Compound; Symmetry; System; Theory; Result; measured
FeCo2Si6; P-3m1; -; PET-OMat-S (machine-learned potential); volume 12.9 Å³ per atom; -
monoclinic FeLiO7P2; P2_1; moments aligned ferromagnetically; hybrid DFT (HSE06); net magnetic moment 0.45 μB per atom; -
hexagonal CHg2Sr2Te; P-6; under 1 GPa pressure; PBE+D4; volume 26.2 Å³ per atom; -
Fe5Co3; Im-3m; -1.5% biaxial strain in the (111) plane; CHGNet 0.3.0 (machine-learned potential); volume 11.2 Å³ per atom; -
rhombohedral Nb2O6Pb; R3; (0001)-plane biaxial strain: -0.5%; DFT (PBE); strain normal to the (0001) plane 0.069 %; -
tetragonal CdPbSe2; P4mm; under 4 GPa pressure; r²SCAN+rVV10; volume 24.6 Å³ per atom; -
Zn4InGaO7; P63/mmc; +2.4% biaxial strain in the (0001) plane, other dimensions held; DFT (PBE); "energy relative to the unstrained cell 12.88 meV/atom; mean in-plane stress, positive in tension 6.857 GPa"; -
orthorhombic AsCd2O6V; Cmc2_1; -; DFT (r2SCAN); largest spin moment on one atom 1.790 μB; -
KI; Pm-3m; -; DFT-LDA; "mean electronic relative permittivity 3.580; long-wavelength refractive index (mean over directions) 1.892; birefringence (extraordinary less ordinary index) 0.000"; "KI (NaCl type, Fm-3m): electronic permittivity = 2.69; KI (cubic, Fm-3m): refractive index = 1.667 (at 589 nm)"
tetragonal BiOS2Y; P4/nmm; -; r²SCAN+D3(BJ); bulk modulus 72 GPa; -
orthorhombic ordered Ge0.5Si0.5O2; Cmmm; shear strain of +1.12% between the [001] and [100] directions; rigid-ion Morse (force field); lowest optical phonon at the zone centre (negative if imaginary) 189.2 cm⁻¹; -
orthorhombic Ba3HfO9Ti2; Amm2; -; MACE-MPA-0 (machine-learned potential); formation energy -3.32 eV per atom; -
tetragonal O4PbSn2Zn; I4mm; -; DFT (PBEsol); mean electron effective mass 0.46 electron masses; -
tetragonal InPPt5; P4/mmm; (001)-plane biaxial strain: +1.5%; vdW-DF-cx; density of states within about 0.2 eV of the Fermi level 0.160 states/eV per atom; -
cubic Br3Li6N; Fm-3m; under 8 GPa pressure; DFT (PBEsol); volume 14.5 Å³ per atom; Br3Li6N (Fm-3m) at ambient pressure: volume = 17.59 Å³/atom (diffraction)
ZrSeN2S; I-4m2; -; DFT-LDA; density of states within about 0.2 eV of the Fermi level 0.512 states/eV per atom; -